AgSnTeI (space group P3m1) was studied in HSE06 with spin-orbit coupling, where its fraction of the CBM spin texture along a single axis (HSE06) equals 50 %, its CB-edge spin splitting Δ_c from HSE06 equals 84 meV, its HSE06 band-gap energy (SOC included) equals 1.12 eV, its HSE06 spin splitting at the valence band maximum equals 196 meV, its HSE06 conduction-band-edge Rashba constant equals 1.30 eV Å and its overall single-axis fraction of the CBM spin texture (HSE06) equals 50 %. AgHg2Te2I (space group Imm2, No. 44) was studied in HSE06 with spin-orbit coupling, where its fraction of the CBM spin texture along a single axis (HSE06) equals 56 %, its CB-edge spin splitting Δ_c from HSE06 equals 12 meV, its HSE06 band-gap energy (SOC included) equals 0.74 eV, its uniaxial share of the spin texture around the valence band maximum, calculated with HSE06 equals 95 %, its HSE06 spin splitting at the valence band maximum equals 4 meV and its linear spin-splitting coefficient at the conduction band minimum (HSE06) equals 0.69 eV Å. Within HSE06 with spin-orbit coupling, half-Heusler YPdSb (space group F-43m, No. 216) is found to have a fraction of the CBM spin texture along a single axis (HSE06) of 50 %, a CB-edge spin splitting Δ_c from HSE06 of 4 meV, a HSE06 band-gap energy (SOC included) of 0.34 eV, a HSE06 spin splitting at the valence band maximum of 1 meV, a HSE06 valence-band split-off energy of 0.360 eV and a linear spin-splitting coefficient at the conduction band minimum (HSE06) of 0.21 eV Å. Within HSE06 with spin-orbit coupling, the lead platinum selenide Pb2Pt3Se6 (space group P3m1, No. 156) is found to have a fraction of the CBM spin texture along a single axis (HSE06) of 50 %, a CB-edge spin splitting Δ_c from HSE06 of 5 meV, a HSE06 band-gap energy (SOC included) of 0.55 eV, a HSE06 spin splitting at the valence band maximum of 85 meV, a linear spin-splitting coefficient at the conduction band minimum (HSE06) of 0.20 eV Å and an overall single-axis fraction of the CBM spin texture (HSE06) of 50 %. Within HSE06 with spin-orbit coupling, CdIBr (space group Pmc2_1, No. 26) is found to have a fraction of the CBM spin texture along a single axis (HSE06) of 75 %, a CB-edge spin splitting Δ_c from HSE06 of 12 meV, a HSE06 band-gap energy (SOC included) of 3.14 eV, a uniaxial share of the spin texture around the valence band maximum, calculated with HSE06 of 66 %, a HSE06 spin splitting at the valence band maximum of 47 meV and a HSE06 conduction-band-edge Rashba constant of 0.43 eV Å. the bismuth indium selenide BiInSe3 (space group R3m, No. 160) was studied in HSE06 with spin-orbit coupling, where its fraction of the CBM spin texture along a single axis (HSE06) equals 50 %, its CB-edge spin splitting Δ_c from HSE06 equals 81 meV, its HSE06 band-gap energy (SOC included) equals 0.96 eV, its HSE06 spin splitting at the valence band maximum equals 104 meV, its HSE06 conduction-band-edge Rashba constant equals 1.43 eV Å and its overall single-axis fraction of the CBM spin texture (HSE06) equals 50 %. In the lab, BiInSe3 (alloy, R-3m) shows a band gap of 0.85 eV (film, optical). PbBiO2Br (space group I4mm, No. 107) was studied in HSE06 with spin-orbit coupling, where its fraction of the CBM spin texture along a single axis (HSE06) equals 50 %, its CB-edge spin splitting Δ_c from HSE06 equals 91 meV, its HSE06 band-gap energy (SOC included) equals 2.38 eV, its HSE06 spin splitting at the valence band maximum equals 53 meV, its overall single-axis fraction of the CBM spin texture (HSE06) equals 50 % and its direct–fundamental bandgap difference ΔE_g in HSE06 with SOC equals 0.29 eV. When PbBiO2Br (alloy, I4/mmm) is measured, the band gap is 2.3 eV (absorption edge in diffuse reflectance at ambient pressure). Within HSE06 with spin-orbit coupling, KBi3O4I2 (space group Cm, No. 8) is found to have a fraction of the CBM spin texture along a single axis (HSE06) of 57 %, a CB-edge spin splitting Δ_c from HSE06 of 384 meV, a HSE06 band-gap energy (SOC included) of 2.11 eV, a uniaxial share of the spin texture around the valence band maximum, calculated with HSE06 of 98 %, a HSE06 spin splitting at the valence band maximum of 8 meV and a HSE06 conduction-band-edge Rashba constant of 1.84 eV Å. WTeBr4 (space group I4, No. 79) was studied in HSE06 with spin-orbit coupling, where its fraction of the CBM spin texture along a single axis (HSE06) equals 50 %, its CB-edge spin splitting Δ_c from HSE06 equals 181 meV, its HSE06 band-gap energy (SOC included) equals 1.56 eV, its HSE06 spin splitting at the valence band maximum equals 29 meV, its linear spin-splitting coefficient at the conduction band minimum (HSE06) equals 0.54 eV Å and its overall single-axis fraction of the CBM spin texture (HSE06) equals 50 %. the rubidium bismuth oxide RbBiO2 (space group Ima2, No. 46) was studied in HSE06 with spin-orbit coupling, where its fraction of the CBM spin texture along a single axis (HSE06) equals 90 %, its CB-edge spin splitting Δ_c from HSE06 equals 26 meV, its HSE06 band-gap energy (SOC included) equals 2.49 eV, its uniaxial share of the spin texture around the valence band maximum, calculated with HSE06 equals 72 %, its HSE06 spin splitting at the valence band maximum equals 86 meV and its HSE06 conduction-band-edge Rashba constant equals 0.65 eV Å. WSBr4 (space group I4, No. 79) was studied in HSE06 with spin-orbit coupling, where its fraction of the CBM spin texture along a single axis (HSE06) equals 50 %, its CB-edge spin splitting Δ_c from HSE06 equals 60 meV, its HSE06 band-gap energy (SOC included) equals 2.10 eV, its HSE06 spin splitting at the valence band maximum equals 63 meV, its linear spin-splitting coefficient at the conduction band minimum (HSE06) equals 0.29 eV Å and its overall single-axis fraction of the CBM spin texture (HSE06) equals 50 %. Within HSE06 with spin-orbit coupling, the bismuth cadmium hafnium oxide Bi2CdHfO6 (space group R3, No. 146) is found to have a fraction of the CBM spin texture along a single axis (HSE06) of 92 %, a CB-edge spin splitting Δ_c from HSE06 of 290 meV, a HSE06 band-gap energy (SOC included) of 3.82 eV, a HSE06 spin splitting at the valence band maximum of 25 meV, a HSE06 conduction-band-edge Rashba constant of 1.13 eV Å and an overall single-axis fraction of the CBM spin texture (HSE06) of 84 %. Within HSE06 with spin-orbit coupling, the potassium sodium lead oxide KNaPb2O3 (space group P1, No. 1) is found to have a fraction of the CBM spin texture along a single axis (HSE06) of 70 %, a CB-edge spin splitting Δ_c from HSE06 of 201 meV, a HSE06 band-gap energy (SOC included) of 1.81 eV, a uniaxial share of the spin texture around the valence band maximum, calculated with HSE06 of 59 %, a HSE06 spin splitting at the valence band maximum of 6 meV and a HSE06 conduction-band-edge Rashba constant of 1.39 eV Å. Within HSE06 with spin-orbit coupling, BiTeBr (space group P3m1, No. 156) is found to have a fraction of the CBM spin texture along a single axis (HSE06) of 50 %, a CB-edge spin splitting Δ_c from HSE06 of 147 meV, a HSE06 band-gap energy (SOC included) of 0.50 eV, a uniaxial share of the spin texture around the valence band maximum, calculated with HSE06 of 50 %, a HSE06 spin splitting at the valence band maximum of 169 meV and a HSE06 conduction-band-edge Rashba constant of 2.68 eV Å. Measurements on it find a band gap of 0.6 eV (CdI2 type, approximate value). the silver mercury gallium telluride AgHgGaTe3 (space group Cm, No. 8) was studied in HSE06 with spin-orbit coupling, where its fraction of the CBM spin texture along a single axis (HSE06) equals 92 %, its CB-edge spin splitting Δ_c from HSE06 equals 15 meV, its HSE06 band-gap energy (SOC included) equals 0.33 eV, its uniaxial share of the spin texture around the valence band maximum, calculated with HSE06 equals 81 %, its HSE06 spin splitting at the valence band maximum equals 26 meV and its HSE06 conduction-band-edge Rashba constant equals 1.22 eV Å. Within HSE06 with spin-orbit coupling, the thallium bismuth oxide TlBiO2 (space group Pm, No. 6) is found to have a fraction of the CBM spin texture along a single axis (HSE06) of 82 %, a CB-edge spin splitting Δ_c from HSE06 of 61 meV, a HSE06 band-gap energy (SOC included) of 2.36 eV, a uniaxial share of the spin texture around the valence band maximum, calculated with HSE06 of 81 %, a HSE06 spin splitting at the valence band maximum of 3 meV and a HSE06 conduction-band-edge Rashba constant of 0.91 eV Å.